Calculated properties

LaOBiS2, sheet, -1.6% biaxial strain in its plane | HSE06@PBE | theoretical band gap: 1.29 eV
Ba6GeN2Te (P-6m2), +1% biaxial strain in the (0001) plane | HSE06@PBE (remark: doubtful: the k-points may have missed a band edge, or a crossing of bands) | theoretical band gap: 0.73 eV
CdCl2 (cadmium chloride) (R-3m), [0001], [1-100] shear strain component = +4.5% | HSE06@PBE | theoretical band gap: 4.64 eV; vs experimental value: unstrained CdCl2 (R-3m): band gap = 6.4 eV (single crystal, near-normal-incidence reflectance)
Tl2Cs2Br3Cl3 (Fmm2), +0.8% uniaxial deformation along [010] | r²SCAN0 | theoretical band gap: 2.19 eV
WSbO4 (I41/a) | WC | theoretical band gap: 0.00 eV
SnAlCu6 (Pmm2) | r²SCAN+D3(BJ) | theoretical band gap: 0.00 eV
Nb3TaO8 (Cmmm), [010], [100] shear strain component = +3.6% | DFT-PBEsol | theoretical band gap: 0.00 eV
GeTiO4 (Cmmm) | DFT-PBE | theoretical band gap: 1.23 eV
PbSnS2 (R-3m), +1.5% biaxial strain in the (11-20) plane, other dimensions held | PBEsol0 (remark: doubtful: the step to a band edge, which was taken from another method's bands, may not hold here) | theoretical band gap: 0.00 eV; vs experimental value: unstrained PbSnS2 (Pnma): optical gap = 1.05 eV
VTi3Si3Ge (Pm), +2% (010) biaxial strain, out-of-plane dimension fixed | DFT-PBEsol | theoretical band gap: 0.00 eV
Cd4Se3Te (P3m1), +1.2% biaxial strain in the (0001) plane | hybrid DFT (HSE06) | theoretical band gap: 0.96 eV
K2CdHgCl6 (P4/mmm) | hybrid DFT (HSE06) | theoretical band gap: 1.16 eV